Simulation summary

triclinic InGaAl₂Sb₄ (P1) (P1 ordered phase, 58% dissimilar pairs) was studied in PBEsol (remark: doubtful: it includes the strain energy of another functional's geometry), where its energy measured from that of the Cm ordering with an unlike-pair fraction of 46% equals -0.741 meV per atom.

AlVO$_4$ (I4$_1$/a, tetragonal) was studied in PBEsol (remark: doubtful), where its c equals 11.51 Å.

Within PBE, Sn$_5$Si$_3$ (P-43m, cubic) (remark: doubtful) is found to have a Hill-averaged shear modulus G$_H$ of 19.60 GPa, a VRH Young's modulus of 51.85 GPa, a C$_{11}$ of 71.93 GPa, a C$_{12}$ of 37.05 GPa, a C$_{44}$ of 21.19 GPa and a ν$_{VRH}$ of 0.323.

Within PET-MAD-S 1.6 (machine-learned potential), Ta$_2$MoGa (Fm-3m, cubic) is found to have an E$_{form}$ of -0.06 eV/atom.

SrBaZr2O6 (Fm-3m) was studied in r²SCAN+rVV10 (remark: doubtful: it includes the strain energy of another functional's geometry), where its energy relative to the Amm2 ordering equals 3.351 meV per atom.

Al$_2$PAs (P3m1, trigonal) (uniaxial [0001] strain of +2%) was studied in RPBE, where its V/N equals 22.9 Å³/atom.

Ge$_5$Sn (I-4m2, tetragonal) was studied in LDA (remark: doubtful), where its average DOS within approximately ±0.2 eV of the Fermi level equals 0.053 states/eV per atom.

Within PBEsol, MnP-type FeP (Pnma, orthorhombic) is found to have a V/N of 10.9 Å³/atom. As measured, it has a volume of 11.80 Å³/atom (diffraction).

Within PET-OMAD-S (machine-learned potential), C54 TiGe2 (Fddd) is found to have a V/N of 15.5 Å³/atom. As measured, it has a volume of 15.97 Å³/atom (diffraction).

HfO$_2$ (Pca2$_1$, orthorhombic) (uniaxial [100] strain of +3%) was studied in PBE, where its a equals 5.426 Å, its b-axis length equals 5.014 Å, its c equals 5.066 Å, its crystal density equals 10.14 g/cm3, its ⟨d$_{NN}$⟩ equals 2.059 Å and its shortest Hf–X distance (X in the first shell) equals 2.035 Å. Measurements on unstrained HfO2 (phase not stated) find a density of 10.2 g/cm³.

Within PBEsol, Sc$_2$InB$_2$N$_5$ (Immm, orthorhombic) (pressurized to 6 GPa) is found to have an a of 2.849 Å, a b-axis length of 4.454 Å, a c of 14.99 Å, a crystal density of 5.172 g/cm3, a ⟨d$_{NN}$⟩ of 1.891 Å and a mean B-site bond distance (CN = 6) of 2.064 Å.

LaFePtGe$_2$ (I-4m2, tetragonal) was studied in PBE, where its E$_{form}$ equals -0.67 eV/atom.